| compound | symmetry | case | theory | remark | result | measured |
|---|---|---|---|---|---|---|
| lanthanum palladium antimonide (LaPd2Sb2) | P4/nmm, tetragonal | - | r2SCAN+rVV10 | - | density of states within about 0.2 eV of the Fermi level 0.359 states/eV per atom | - |
| Mo3SSe4Te | Cm | - | PET-OMat-S+D3(BJ) (machine-learned potential) | - | energy of formation -0.66 eV per atom | - |
| rhombohedral AlF3 | - | gallium dopant on an aluminum site, substituted fraction x = 1/8 | SCAN | - | calculated widest gap near the Fermi level 8.144 eV; calculated gap between filled and empty levels 8.144 eV | undoped AlF3 (R-3c): band gap = 11.0 eV (approximate value) |
| A15 AlNb3 | Pm-3n, cubic | hafnium dopant on a niobium site, substituted fraction x = 1/24 | PBEsol | - | substitution energy 0.09 eV | - |
| AlBa2O6Sb | P4/mmm, tetragonal | neutral oxygen vacancy defect (next to 2 Sb), relative to the pure elements, supercell of 30 atoms | SevenNet-0+D3(BJ) (machine-learned potential) | - | defect formation energy 3.89 eV | - |
| ordered Hg0.25Zn0.75Se0.5Te0.5 | Pmm2, orthorhombic | neutral zinc-on-mercury antisite defect, relative to the pure elements, supercell of 32 atoms | LDA | doubtful: it includes the strain energy of another functional's geometry | defect formation energy -0.50 eV | - |
| lanthanum manganese silicide (LaMnSi) | P4/nmm, tetragonal | (100) slab, t_film = 8.0 Å | PBEsol | - | surface energy 1.33 J/m² | - |
| Al3AsP2 | P3m1, trigonal | (11-20) slab, t_film = 5.9 Å | PBEsol | - | mean distance to the nearest neighbour 2.360 Å; distance between the film's outermost nuclei 4.517 Å; shortest distance between two atoms 2.322 Å | - |
| P2Te3 | Pnma, orthorhombic | (010) slab, t_film = 3.8 Å | LDA | - | electron affinity 4.05 eV | - |
| Heusler Co2MnTi | - | - | PBE | - | energy of formation -0.30 eV per atom | - |
| ordered Hg0.25Zn0.75S | Cm, monoclinic | (010) slab, t_film = 5.9 Å | PBEsol+D3(BJ) | - | electron affinity 3.53 eV | - |
| Bi2Sc2S3Te3 | Cm | - | PBE+D3(BJ) | - | density 6.088 g/cm³; mean distance to the nearest neighbour 2.721 Å; lattice constant a 19.74 Å; lattice constant b 4.015 Å; lattice constant c 6.880 Å; β of the conventional cell 99.15 ° | - |
| ordered Mg0.75Zn0.25O | Pm-3m, cubic | copper dopant on a magnesium site, substituted fraction x = 1/12 | vdW-DF | - | calculated widest gap near the Fermi level 1.916 eV; calculated gap between filled and empty levels 0.139 eV | - |
| As2In3Sb | P3m1, trigonal | (11-20) slab, t_film = 6.6 Å | PBEsol | - | ionization potential 4.82 eV | - |
| lanthanum bismuth oxide (La2BiO2) | I4/mmm, tetragonal | neutral bismuth vacancy defect, relative to the pure elements, supercell of 25 atoms | r2SCAN | - | defect formation energy 1.34 eV | - |
| In2Ga3AlN6 | P3m1 | Cd substituting for Ga (site 2 of 3), 16.7% Cd | LDA | doubtful | net spin moment of the cell 0.000 μB; largest spin moment on one atom 0.000 μB | - |
| Cu | - | (111) slab, t_film = 4.1 Å | PBE+D3 | - | calculated band gap 0.00 eV | bulk Cu (Fm-3m): band gap = 0 eV (a metal, no gap) |
| PbSSnTe | R3m, rhombohedral | (11-20) slab, t_film = 8.6 Å | HSE06 | - | calculated smallest direct gap 1.425 eV | - |
| indium sulfide (In2S3) | R-3, rhombohedral | (11-20) slab, t_film = 9.7 Å | PBE+D3 | - | calculated band gap 1.30 eV | bulk In2S3 (I41/amd): band gap = 1.96 eV |
| Co2GeSi | P21 | (100) surface, 13.4 Å film | LDA | - | work function 4.57 eV | - |
| ordered Si0.5Ge0.25Sn0.25 | R3m, rhombohedral | (11-20) slab, 6.2 Å thick hydrogen-passivated film | PBE | - | distance between the film's outermost nuclei other than H 4.338 Å; shortest distance between two atoms other than H 2.377 Å | - |
| Ga3SeTe2 | - | 2D sheet | revPBE | doubtful: it includes the strain energy of another functional's geometry | energy of formation -0.45 eV per atom | - |
| CuPt-ordered InGaP2 | R3m | (11-20) surface, 7.9 Å film | MACE-MPA-0 (machine-learned potential) | - | surface energy 0.55 J/m² | - |
| CNNbZr | P3m1, trigonal | (11-20) slab, t_film = 7.8 Å | PBE | - | density of states within about 0.2 eV of the Fermi level 0.555 states/eV per atom | - |
| ordered Ga0.5Al0.5As | P3m1, trigonal | - | r2SCAN | - | lattice constant a 4.000 Å; lattice constant c 19.78 Å | - |
| HfTiS2Se2 | Pm | sheet, 1 layer | RPBE | doubtful: so small a gap may close between the k-points | calculated band gap 0.05 eV | - |
| titanium nitride (TiN) | - | (110) slab, t_film = 6.0 Å | LDA | doubtful: it includes the strain energy of another functional's geometry | surface energy 3.23 J/m² | - |
| NbSeTe | Cm, monoclinic | neutral tellurium vacancy defect (site 1 of 3), relative to the pure elements, supercell of 27 atoms | PBE | doubtful: it includes the strain energy of another functional's geometry | defect formation energy 1.56 eV | - |
| ordered InTe0.5Se0.5 | R3m, rhombohedral | 2D sheet, number of layers: 2 | PBE+D3(BJ) | - | calculated smallest direct gap 0.873 eV | - |
| tungsten molybdenum silicide (W2MoSi6) | C2/m, monoclinic | arsenic dopant on a silicon site (next to 2 Mo, 5 Si and 3 W), substituted fraction x = 1/30 | r2SCAN | - | substitution energy 1.19 eV | - |
| ordered Al0.5Ga0.5P | Cm, monoclinic | - | PBEsol | - | volume 20.3 Å³ per atom | - |
| intermetallic BaFe2Al9 | P6/mmm, hexagonal | nickel dopant on an iron site, substituted fraction x = 1/4 | PBEsol | - | density of states within about 0.4 eV of the Fermi level 0.423 states/eV per atom | - |